First-principles data

compound & symmetry & system & functional & remark & result & measured \\
\hline
AlCuLaSi$_{2}$ & I4mm, tetragonal & - & r2SCAN & - & volume 18.4 Å³/atom & - \\
VTi$_{2}$HfN$_{4}$ & P3m1, trigonal & - & HSE06 & doubtful: it includes the strain energy of another functional's geometry & energy of formation -1.49 eV/atom & - \\
Y3CuZn3Si2 & P-62m & - & PBEsol & - & volume 18.1 Å³/atom & - \\
3R-WS2 & R3m & +1.5% biaxial strain in the (0001) plane & r2SCAN+D3(BJ) & - & strain normal to the (0001) plane -0.758 % & - \\
BiSb$_{3}$Se$_{6}$ & Pm, monoclinic & - & HSE06+D3(BJ) & - & energy of formation -0.30 eV/atom & - \\
SnGe$_{5}$Si$_{2}$ & Cmm2, orthorhombic & - & GFN1-xTB (tight binding) & without LO-TO splitting & top optical phonon 333 cm-1 & - \\
ScSi$_{2}$TaO$_{8}$ & I$\bar{4}$m2, tetragonal & - & PET-OMAD-S (machine-learned potential) & - & volume 10.4 Å³/atom & - \\
Be$_{2}$Cs$_{2}$BrCl$_{5}$ & Cm, monoclinic & - & r2SCAN & - & static permittivity 5.3 & - \\
NiIrGe$_{4}$ & P4/mmm, tetragonal & - & PET-OMat-S (machine-learned potential) & - & volume 16.7 Å³/atom & - \\
MgCd3Te4 & P3m1 & - & MGGAC & - & computed band gap 2.39 eV & - \\
Ag$_{2}$NaKTe$_{2}$ & P$\bar{3}$m1, trigonal & - & r2SCAN & - & energy of formation -0.71 eV/atom & - \\
AgAlO2 & Pna21 & +4.5% uniaxial strain along [001] & PBEsol & without LO-TO splitting & top optical phonon 809 cm-1 & unstrained AgAlO2 (3-layer polytype, R-3m): highest zone-centre phonon 711 cm⁻¹ (powder, Raman) \\
Mg3Zn4S5Se2 & R3m & - & optB86b-vdW & - & computed band gap 1.79 eV & - \\
AuNi$_{2}$Si & P4/mmm, tetragonal & at the lattice parameters of Ni$_{2}$AuGa & HSE06 & doubtful & density of states within about 0.2 eV of the Fermi level 0.373 states/eV per atom; largest spin moment on one atom 0.259 μB & - \\
Co$_{4}$WMoAl$_{6}$ & I4/mmm, tetragonal & at the lattice parameters of Ti$_{6}$MoWCo$_{4}$ & LDA & - & density of states within about 0.4 eV of the Fermi level 0.793 states/eV per atom; spin polarisation near the Fermi level 0.71 %; largest spin moment on one atom 0.374 μB & - \\
Zn$_{3}$Mg$_{2}$O$_{5}$ & I4/mmm, tetragonal & +2% equibiaxial strain in (001) & r2SCAN & - & lattice constant a 3.065 Å; lattice constant c 20.84 Å; density 5.507 g/cm³; mean distance to the nearest neighbour 2.081 Å; shortest distance from Zn to its first shell of neighbours 2.081 Å; longest distance from Zn to its first shell of neighbours 2.168 Å & - \\
CuGePO & R3m, rhombohedral & - & HSE06 & - & computed smallest direct gap 1.698 eV; hole mass (harmonic mean over directions) 0.381 m_e & - \\
LiNbTeO6 & R3 & - & PET-OMat-S (machine-learned potential) & without LO-TO splitting & top optical phonon 842 cm-1 & - \\
Ga$_{2}$InAsSb$_{2}$ & P3m1, trigonal & - & SevenNet-0 (machine-learned potential) & - & volume 30.0 Å³/atom & - \\
RuTa$_{3}$ & Immm, orthorhombic & - & PBEsol & - & electron-phonon coupling constant λ 0.368; electrons' mean free path at 300 K 10.22 nm & - \\
AlIn$_{2}$N$_{2}$Sb & P3m1, trigonal & - & r2SCAN & - & density 5.984 g/cm³; mean distance to the nearest neighbour 2.174 Å; lattice constant a 3.276 Å; lattice constant c 12.13 Å; mean distance from the N site to its 4 nearest neighbours 2.070 Å & - \\
Mo$_{2}$WS$_{2}$Se$_{4}$ & Cm, monoclinic & [010] axis strained uniaxially by +2.4% & optB88-vdW & - & volume 20.6 Å³/atom & - \\
Ca$_{2}$N$_{2}$H & C2/c, monoclinic & - & HSE06 & - & computed band gap 0.00 eV & - \\
double perovskite La$_{2}$MgGeO$_{6}$ & - & [11$\bar{2}$0] axis strained uniaxially by +3% & HSE06 & - & computed smallest direct gap 6.040 eV; energy relative to the unstrained cell 7.756 meV/atom; uniaxial stress, positive in tension 7.054 GPa & - \\